{"formula": "delafossite AgRhO2", "sg": "R-3m", "xc": "r²SCAN+rVV10", "magnetic moment [Bohr magnetons per atom]": 0.00}
{"formula": "MoSi2-type TaNi2", "xc": "GGA-PBE", "ρ [g/cm^3]": 12.45, "E_hull (compound itself excluded from the hull) [meV per atom]": -3, "E_coh [eV atom⁻¹]": 6.23, "density of states at the Fermi level [per eV per atom]": 0.44}
{"formula": "orthorhombic LiTiO(PO4)", "xc": "r²SCAN", "ε∞ (r2SCAN)": 3.57}
{"formula": "P-doped ZnTe (10^16.75 cm⁻³) grown at 1000 °C with an anion share of 0.2", "xc": "Our DFT code (r²SCAN)", "decimal logarithm of the hole number density per cubic centimetre": 18.08, "log₁₀ of the concentration of compensating charges in cm⁻³": 12.93, "dopant supersaturation [eV]": -1.54}
{"formula": "matlockite (PbClF)", "sg": "P4/nmm", "xc": "r²SCAN+rVV10", "magnetic moment [Bohr magnetons per atom]": 0.00}
{"formula": "Pt/Rh(111) under +1% strain at 150 °C and 100 Pa", "xc": "Our DFT code (PBE)", "remark": "counted from water less hydrogen", "ΔE(O*) [eV]": 1.85}
{"formula": "M'-type LuTaO4", "xc": "r²SCAN, of the electrons alone, at long wavelengths", "n_max − n_min": 0.083}
{"formula": "negatively charged NV center in cubic SiC with Ge at three cap sites and strain components of −2%, −2% and +1.5%", "xc": "ΔSCF r²SCAN", "ZPL energy [eV]": 1.151}
{"formula": "La2Si", "sg": "I4/mcm", "xc": "GGA-PBE", "ΔEf [eV atom⁻¹]": -0.43}
{"formula": "tetragonal HgInGaS4", "sg": "I-4, No. 82", "xc": "r²SCAN+rVV10", "ΔEf [eV atom⁻¹]": -0.64}
{"formula": "tetragonal La2Ru2Ag(101) surface", "sg": "I4/mmm, No. 139", "xc": "GGA-PBE", "surface energy σ [J/m²]": 0.10}
{"formula": "YCuAs2", "sg": "P4/nmm", "xc": "r²SCAN", "ΔEf [eV atom⁻¹]": -0.94}
{"formula": "CaAl4O7", "sg": "C2/c", "xc": "a hybrid's calculation of manganese's light (HSE06 ΔSCF on r²SCAN+U's structure, scaled to measurement)", "Mn²⁺ emission energy [eV]": 2.24}
{"formula": "tetragonal ZnO", "sg": "P42/mnm, No. 136", "xc": "HSE06", "magnetic moment [Bohr magnetons per atom]": 0.00, "experiment": "ZnO (P63mc): saturation moment per atom = 0.0045 μB (298 K, defect-induced, 480 nm sputtered oxygen-tuned film; thicker films diamagnetic, SQUID magnetometry)"}
{"formula": "CaBPO5", "sg": "P3121", "xc": "r²SCAN", "cell volume per atom [Å³/atom]": 10.6, "experiment": "volume = 10.65 Å³/atom (diffraction)"}
{"formula": "LuSI", "sg": "R-3m", "xc": "r²SCAN+rVV10", "magnetic moment [Bohr magnetons per atom]": 0.00}
{"formula": "spinel Li2ZnCl4", "xc": "r²SCAN", "ΔEf [eV atom⁻¹]": -1.78}
{"formula": "RhB", "sg": "P63/mmc", "case": "(10-12) surface", "xc": "r²SCAN", "E_vac − EF [eV]": 4.99}
{"formula": "CaMgSiS4", "sg": "Pnma", "xc": "r²SCAN", "cell volume per atom [Å³/atom]": 22.6}
{"formula": "Li2ZnH4", "sg": "Fd-3m", "xc": "HSE06", "computed min. direct gap [eV]": 4.42}
{"formula": "TiMoN2", "sg": "P63/mmc", "case": "(10-10) surface", "xc": "r²SCAN", "E_vac − EF [eV]": 3.68}
{"formula": "tetragonal Y5Ni2Sn", "sg": "I4/mcm, No. 140", "xc": "r²SCAN", "maximum local magnetic moment [Bohr magnetons]": 0.04, "saturation magnetization [T]": 0.02, "absolute spin polarisation at the Fermi level [%]": 0.0}
{"formula": "HfCl2F2", "sg": "I4/mmm", "xc": "r²SCAN+rVV10, averaged at 300 K", "mean hole effective mass mh* [m_e]": 2.07}
{"formula": "hexagonal Li3PO4", "sg": "P63mc, No. 186", "xc": "r²SCAN+rVV10", "ΔEf [eV atom⁻¹]": -2.60, "experiment": "Li3PO4 (phase not stated): formation enthalpy = -2095.8 kJ/mol (298.15 K)"}
{"formula": "orthorhombic perovskite NaPaO3(100) surface", "xc": "r²SCAN+rVV10", "surface energy σ [J/m²]": 1.24}
{"formula": "(Na, Sb)-codoped SnS (10^19 and 10^20.4 cm⁻³, respectively) grown at 700 °C with anion share 1 under a hydrogen partial pressure of 10^−2.5 bar and post-annealed at 275 °C", "xc": "VASP (PBEsol with hybrid band edges)", "remark": "hydrogen from H2 or its compound with the anion, whichever gives it the lower chemical potential", "decimal logarithm of the hole number density per cubic centimetre": 19.65, "acceptor level EA [eV]": 0.00140, "decimal logarithm of the solubility in atoms per cubic centimetre": 20.74, "dopant supersaturation [eV]": -0.0882}
{"formula": "rhombohedral Cd5O2(OH)6", "sg": "R-3m, No. 166", "xc": "HSE06", "computed min. direct gap [eV]": 2.15}
{"formula": "tetragonal SmRuGe", "sg": "P4/nmm, No. 129", "xc": "GGA-PBEsol", "cell volume per atom [Å³/atom]": 20.0, "experiment": "SmRuGe (Pnma): volume = 19.11 Å³/atom (diffraction)"}
{"formula": "Li4Ca2MgSi2N6", "sg": "C2/m", "xc": "r²SCAN", "ρ [g/cm^3]": 2.83, "E_hull (compound itself excluded from the hull) [meV per atom]": -12, "E_coh [eV atom⁻¹]": 4.49}
{"formula": "Ca4Co2Al4Si9", "sg": "P-3m1", "xc": "r²SCAN", "ρ [g/cm^3]": 2.87, "E_hull (compound itself excluded from the hull) [meV per atom]": 32, "E_coh [eV atom⁻¹]": 4.31, "density of states at the Fermi level [per eV per atom]": 0.19}
{"formula": "calcite-type ScBO3", "sg": "R-3c", "xc": "r²SCAN", "magnetic moment [Bohr magnetons per atom]": 0.00}
{"formula": "tetragonal Cs2InAlO4", "sg": "I-4, No. 82", "case": "neutral Vac_In center, in the indium-rich limit", "xc": "r²SCAN", "E_f [eV]": 7.96}